Computed values

compound	symmetry	system	measured	theory	remark	electron affinity [eV]
3R-MoSe2	-	2D sheet, 2 layers	-	MS2	doubtful	3.99
orthorhombic HfO2(010)	P21212, no. 18	10.3 Å film	HfO2 (phase not stated): electron affinity 2.5 eV	optB88-vdW	-	1.63
Ba3Sc2O6	I4/mmm	(101) surface, 4.0 Å film	-	r²SCAN+rVV10	-	1.25
wurtzite SiC(10-10)	-	5.3 Å film, hydrogen-capped	-	PBEsol	-	1.78
rhombohedral Sn2GeSi(11-20)	R3m, no. 160	6.4 Å film, hydrogen-capped	-	AM05	-	3.38
rhombohedral MgSnSTe(11-20)	R3m, no. 160	10.1 Å film	-	r2SCAN	-	3.74
tetragonal NaZnAs(100)	P4/nmm, no. 129	4.1 Å film	-	PBEsol	-	2.78
wurtzite CdTe(11-20)	P63mc, no. 186	6.9 Å film	CdTe (zinc blende, F-43m): electron affinity 4.3 eV	PBE+D3(BJ)	-	3.58
monoclinic Ge2STe(010)	Cm, no. 8	6.0 Å film	-	PBE	-	4.20
orthorhombic PbGeSSe(100)	Pmn21, no. 31	8.0 Å film	-	revPBE	-	3.52
trigonal Cd2PI(11-20)	P3m1, no. 156	8.7 Å film	-	HSE06@PBE	-	3.69
cubic BN(110)	F-43m, no. 216	11.5 Å film	BN (cubic, F-43m): electron affinity -0.3 eV	LDA	-	4.53
Sn3GeS5Se3	-	sheet	-	rSCAN	doubtful	5.40
CdZnO2	R3m	(11-20) surface, 10.1 Å film	-	PBEsol	-	5.07
rhombohedral SnBiSbTe4	R3m, no. 160	2D sheet, 2 layers	-	rev-vdW-DF2	doubtful	4.60
Al2TeSe	-	sheet	-	PBEsol	doubtful	3.74
triclinic Zr3Se2S4	P-1, no. 2	2D sheet, 1 layer	-	PBE+D3(BJ)	-	5.25
trigonal In2NP(11-20)	P3m1, no. 156	7.8 Å film	-	PBE	-	4.60
1T-PtSSe	-	2D sheet, 2 layers	-	r2SCAN	doubtful	5.49
C	-	Si substituting for C in a sheet, 1 in 32	-	PBEsol	doubtful	4.22
GaP(110)	-	3.9 Å film	electron affinity 3.45 eV (single crystal, (110) face, cleaved surface, approximate preliminary value, photoemission)	PBEsol	-	3.83
rhombohedral Al2NP(11-20)	R3m, no. 160	6.9 Å film	-	HSE06	-	3.53
2H-SnS2	P-3m1	sheet, 1 layer	SnS2 (P-3m1): electron affinity 4.16 eV (single crystal, 300 K, slight surface contamination, possible band bending, XPS and IPES)	r²SCAN+D3(BJ)	-	5.18
tetragonal ZrOS	P4/nmm	(100) surface, 3.6 Å film	-	PBE	-	4.36
monoclinic ZrTi2SnS8	P2, no. 3	2D sheet, 1 layer	-	rev-vdW-DF2	doubtful: the cell's symmetry or starting geometry may have kept it from a lower structure	6.16
rhombohedral In3Al2P5(11-20)	R3m, no. 160	6.1 Å film	-	PBEsol	-	4.88
monoclinic Ga2AlP2As(010)	Cm, no. 8	3.9 Å film	-	revPBE+D3(BJ)	-	3.42
SrCdSnH2	P3m1	(11-20) surface, 14.2 Å film	-	LDA	-	4.10
Mg3Zn2HgO6	C2	(100) surface, 14.7 Å film	-	PBE+U+D3(BJ)	-	4.66
HfPt3Se4Te4	P3m1	sheet, 2 layers	-	r²SCAN+D3(BJ)	doubtful	5.47
Pb5S4Se	C2/m	(100) surface, 18.5 Å film	-	r2SCAN	-	3.79
α-GeS	-	2D sheet, 4 layers	GeS (Pnma): electron affinity 4.11 eV (photoemission ionisation energy minus band gap)	optB86b-vdW	-	3.68